First-principles data

[DFT (PBEsol)] HfMoN2 (space group P-6m2): enthalpy of formation = -1.10 eV atom⁻¹
[HSE06@PBE] CdBe5Se6 (space group P3m1): calculated VBM–CBM gap = 2.38 eV
[PBE+D3(BJ)] In6SbAs2P3 (space group P31m), (0001)-plane biaxial strain: +2%: energy relative to the unstrained structure = 7.307 meV atom⁻¹, mean in-plane normal stress in the tension-positive convention = 2.245 GPa
[PET-OMat-S (machine-learned potential)] CrSi2 (chromium disilicide) (space group Fm-3m) (remark: without LO-TO splitting): highest Γ-point phonon frequency = 309 1/cm; vs expt.: CrSi2 (P6422): highest zone-centre phonon = 456 cm⁻¹ (single crystal, 295 K, circularly polarised Raman)